Within rev-vdW-DF2, SnPt₂Rh [P4/mmm, #123] (-1.2% [110] uniaxial strain) is found to have a density of states within about 0.2 eV of the Fermi level of 0.626 states/eV per atom and a mean Fermi velocity of 3.008 10⁵ m/s.
Within DFT-PBEsol, Sn₃InMo₂ [Fmm2, #42] is found to have a density of states within about 0.2 eV of the Fermi level of 0.609 states/eV per atom, a shear modulus (Hill average) of 69.08 GPa, a Young's modulus (Hill average) of 174.5 GPa, a Poisson's ratio (Hill average) of 0.263, a longitudinal speed of sound in a polycrystal of 4.895 km/s and a transverse speed of sound in a polycrystal of 2.775 km/s.
VTi₃C₂N₂ [R3̄m, #166] was studied in DFT (LDA), where its density of states within about 0.2 eV of the Fermi level equals 0.408 states/eV per atom.
Within WC, B20 MnGe is found to have a density of states within about 0.2 eV of the Fermi level of 0.507 states/eV per atom, a spin polarisation near the Fermi level of -18.46 % and a largest spin moment on one atom of 2.102 μB. As measured, MnGe (P213) has an ordered moment of 1.81 μB (for Mn, in a model of a helix of constant moment, at 1.8 K, by neutron diffraction, on a powder).
CuInLa₂Si₂ [P6̄m2, #187] was studied in SCAN, where its density of states within about 0.2 eV of the Fermi level equals 0.552 states/eV per atom.
Within r²SCAN+SOC, Ir₂TaTi [Pm, #6] is found to have a density of states within about 0.2 eV of the Fermi level of 0.603 states/eV per atom and a mean Fermi velocity of 3.565 10⁵ m/s.
AgNbMoAl [P4mm] was studied in DFT-r2SCAN, where its density of states within about 0.2 eV of the Fermi level equals 0.762 states/eV per atom, its mean Fermi velocity equals 3.311 10⁵ m/s, its Drude plasma energy (mean over directions) equals 4.056 eV, its Drude plasma energy (in the basal plane) equals 4.547 eV, its Drude plasma energy (along c) equals 2.830 eV and its resistivity times mean free path, ρλ (mean over directions) equals 11.89 10⁻¹⁶ Ω m².
CoCd₄ [I4/m, #87] (ε_biax = +0.75% in the (001) plane) was studied in DFT-r2SCAN, where its density of states within about 0.2 eV of the Fermi level equals 0.373 states/eV per atom, its energy relative to the unstrained cell equals 0.204 meV/atom and its mean in-plane stress, positive in tension equals 0.123 GPa.
Within rVV10, PtTe [R3̄m, #166] (+2.4% strain along [11̄00], no Poisson relaxation) is found to have a density of states within about 0.2 eV of the Fermi level of 0.519 states/eV per atom, a mean Fermi velocity of 7.170 10⁵ m/s, an energy relative to the unstrained cell of 5.427 meV/atom and a uniaxial stress, positive in tension of 2.857 GPa.
Within DFT-HSE06, In₃Mg [Pm3̄m, #221] is found to have a density of states within about 0.2 eV of the Fermi level of 0.330 states/eV per atom and a mean Fermi velocity of 14.95 10⁵ m/s.
CuZnSi [F4̄3m, #216] was studied in DFT-r2SCAN, where its density of states within about 0.2 eV of the Fermi level equals 0.292 states/eV per atom, its mean Fermi velocity equals 10.84 10⁵ m/s, its Drude plasma energy (mean over directions) equals 7.937 eV and its resistivity times mean free path, ρλ (mean over directions) equals 8.827 10⁻¹⁶ Ω m².
Zr6CSb [R-3] (on the lattice of Ti6CSb) was studied in DFT-r2SCAN, where its density of states within about 0.2 eV of the Fermi level equals 0.729 states/eV per atom.
Within r²SCAN+rVV10, V2SSeTe2 [R3m] is found to have a density of states within about 0.2 eV of the Fermi level of 0.203 states/eV per atom, a spin polarisation near the Fermi level of 82.48 % and a largest spin moment on one atom of 1.199 μB.
Within DFT-HSE06, PdTi₂N [R3m, #160] is found to have a density of states within about 0.2 eV of the Fermi level of 0.590 states/eV per atom and a mean Fermi velocity of 2.957 10⁵ m/s.
Within r²SCAN+rVV10, TaCo2In [Fm-3m] is found to have a density of states within about 0.2 eV of the Fermi level of 0.208 states/eV per atom, a mean Fermi velocity of 4.940 10⁵ m/s, a spin polarisation near the Fermi level of 91.65 % and a largest spin moment on one atom of 1.183 μB.
Within DFT-HSE06, AlAuMgCa [Cmc2₁, #36] is found to have a density of states within about 0.2 eV of the Fermi level of 0.374 states/eV per atom.